Calculations on CuAl (P6/mmm) with SCAN yield a volume of 15 Å³ per atom. Experimentally, CuAl (C2/m) has a volume of 14.03 Å³/atom (diffraction).

Calculations on antiperovskite Mn<sub>4</sub>N (Pm-3m) (+1% uniaxial strain along [001]) with DFT (PBEsol) (remark: doubtful) yield a volume of 10 Å³ per atom. When unstrained Mn4N (Pm-3m) is measured, the volume is 11.57 Å³/atom (diffraction).

With MACE-MPA-0 (machine-learned potential), we obtain for orthorhombic ScCoMnGe<sub>2</sub> (F222) a volume of 15 Å³ per atom.

With rVV10, we obtain for CdSn2Br6 (C2/m) a volume of 31 Å³ per atom.

With PET-MAD-S 1.6 (machine-learned potential), we obtain for orthorhombic YRh<sub>2</sub>Ga<sub>2</sub> (Fmmm) a volume of 18 Å³ per atom.

With rigid-ion Morse (force field), we obtain for benitoite-type BaSi<sub>4</sub>O<sub>9</sub> a volume of 13 Å³ per atom.

With AM05, we obtain for tetragonal ordered Ta<sub>0.375</sub>Nb<sub>0.625</sub> (P4/mmm) a volume of 17 Å³ per atom.

Calculations on inverse Heusler Mn2RuSn (F-43m) with DFT (PBEsol) (remark: doubtful: the cells may be in different spin or electronic states, so their differences needn't come from the stated change) yield a volume of 14 Å³ per atom.

With r2SCAN meta-GGA, we obtain for kesterite Cu2ZnGeS4 (I-4) (+3% biaxial strain in the (100) plane) a volume of 19 Å³ per atom.

Calculations on rhombohedral ordered In<sub>0.2</sub>Ga<sub>0.8</sub>P<sub>0.6</sub>Sb<sub>0.4</sub> (R3m) (+3% biaxial strain in the (0001) plane) with r2SCAN50 yield a volume of 25 Å³ per atom.

Calculations on rhombohedral Hf<sub>2</sub>V<sub>3</sub>Ni (R-3m) with PET-OMat-S (machine-learned potential) yield a volume of 16 Å³ per atom.

Calculations on cubic TaNiCo<sub>4</sub> (F-43m) with EAM (force field) yield a volume of 12 Å³ per atom.

With rev-vdW-DF2, we obtain for monoclinic AlBN<sub>2</sub> (Pm) (at 5 GPa) a volume of 9 Å³ per atom.

With DFT (PBEsol), we obtain for antiperovskite Sc<sub>3</sub>SnC a volume of 18 Å³ per atom.

Calculations on hexagonal Zr<sub>2</sub>TiC (P-6m2) with DFT (PBEsol) yield a volume of 17 Å³ per atom.

With r2SCAN meta-GGA, we obtain for Zr2ScFe3Pt6 (C2/m) a volume of 16 Å³ per atom.

Calculations on rhombohedral ordered Sr<sub>0.5</sub>Ca<sub>0.5</sub>S<sub>0.5</sub>Se<sub>0.5</sub> (R3m) with AM05 yield a volume of 26 Å³ per atom.

With OFR2, we obtain for Ba2Al7Sn (P-4m2) a volume of 24 Å³ per atom.

Calculations on monoclinic ordered Sn<sub>0.125</sub>Si<sub>0.875</sub> (Cm) (-1.6% biaxial strain in the (001) plane) with GFN1-xTB (tight binding) yield a volume of 23 Å³ per atom.

With vdW-DF-cx, we obtain for tetragonal CsTl<sub>2</sub>NbSe<sub>4</sub> (I-42m) a volume of 33 Å³ per atom.

Calculations on tetragonal Ba<sub>4</sub>HfGe<sub>3</sub>O<sub>12</sub> (P4/mmm) with r2SCAN meta-GGA yield a volume of 13 Å³ per atom.

Calculations on tetragonal BaMgAl (I4/mmm) with optB88-vdW yield a volume of 31 Å³ per atom.

Calculations on Sn2SeTe (Pmm2) with DFT (PBEsol) yield a volume of 29 Å³ per atom.

Calculations on monoclinic ordered CuAlSe<sub>0.5</sub>S<sub>1.5</sub> (C2) (-1% uniaxial strain along [010]) with r2SCAN meta-GGA yield a volume of 19 Å³ per atom.